DFT results

Q: What does GGA-PBE give for Ca2Ni6Cu (R-3m)?
A: The theoretical band gap E_g is 0.0 eV.

Task: estimate the HSE06 hybrid DFT result for TiSiO4 (I-4).
Answer: theoretical band gap E_g 5.9 eV

Task: estimate the HSE06 hybrid DFT result for Ca3Ge2P4 (P21/c).
Answer: theoretical band gap E_g 1.4 eV

Q: What does DD-r2SCANH with spin-orbit coupling give for Ca2PbO4 (Pbam)?
A: The theoretical band gap E_g is 3.6 eV.
When Ca2PbO4 (Pbam) is measured, the band gap is 2.94 eV (orthorhombic, powder).

Q: What does HSE06 hybrid DFT give for AlSi3C4H (P-3m1)?
A: The theoretical band gap E_g is 3.2 eV.

Q: What does r2SCAN meta-GGA give for K2LiVO4 (C2221)?
A: The theoretical band gap E_g is 4.3 eV.

Q: What does HSE06 with spin-orbit coupling give for demicheleite-(Br) (BiSBr)?
A: The theoretical band gap E_g is 2.0 eV.
In the lab, it shows a band gap of 1.88 eV (SbSI type).

Task: estimate the HSE06 hybrid DFT result for RbRaBr3 (Pnma).
Answer: theoretical band gap E_g 5.1 eV

Task: estimate the HSE06 hybrid DFT result for Li6LuSb3 (R-3m).
Answer: theoretical band gap E_g 0.5 eV

Task: estimate the HSEsol result for Lu2O2IBr (P2/m).
Answer: theoretical band gap E_g 3.5 eV

Q: What does GGA-PBEsol give for beta-pyrochlore KOs2O6?
A: The theoretical band gap E_g is 0.0 eV.
As measured, KOs2O6 (Fd-3m) has a band gap of 0 eV (a metal, no gap).

Task: estimate the HSE06 hybrid DFT result for S3O4Cl6 (C2).
Answer: theoretical band gap E_g 4.1 eV